DFT results

K4CdGa12Sb6P4 (I-43m) was studied in r2SCAN, where its calculated band gap equals 0.86 eV.
Within HSE06, MgCdSb4 (F222) is found to have a calculated band gap of 1.01 eV.
Nb2O5 (P2_1/c) was studied in r2SCAN, where its calculated band gap equals 2.26 eV. Experiment gives Nb2O5 (U3O8 type) a band gap of 3.3 eV.
Within r2SCAN, Al3Ge (Cmcm) (spin polarisation off) is found to have a calculated band gap of 0.00 eV.
MgWMo2N6 (R3m) was studied in r2SCANh, where its calculated band gap equals 1.57 eV.
AsP (Cmc2_1) was studied in DD-RSH-CAM with spin-orbit coupling, where its calculated band gap equals 0.37 eV. Measurements on AsP (alloy, Cmce) find a band gap of 0.23 eV (FTIR absorption).
WZ AlAs was studied in evGW0, where its calculated band gap equals 2.83 eV. As measured, AlAs (cubic, F-43m) has a band gap of 2.16 eV (indirect).
MgCN2 (I-42d) was studied in HSE06, where its calculated band gap equals 5.15 eV.
Within r2SCAN+U, W5SbO18(NO2) (Cm) is found to have a calculated band gap of 1.76 eV.
Within HSE06+D3, IrAsS3 (Pnma) is found to have a calculated band gap of 1.32 eV.
Within HSE06, Cs4B6Bi5Sb6 (R3) is found to have a calculated band gap of 0.70 eV.
TaSiO4 (C2/m) was studied in HSE06, where its calculated band gap equals 1.17 eV.
Within r2SCAN+rVV10, GaAl4As5 (Cmc2_1) is found to have a calculated band gap of 1.81 eV.
Within r2SCAN+U+rVV10, Na2Ni3O7 (P-1) is found to have a calculated band gap of 1.27 eV.
La2B8O15 (P2/c) was studied in HSE06, where its calculated band gap equals 7.12 eV.
Within HSE06, Ba3CdTe5 (P6_3/m) is found to have a calculated band gap of 0.57 eV.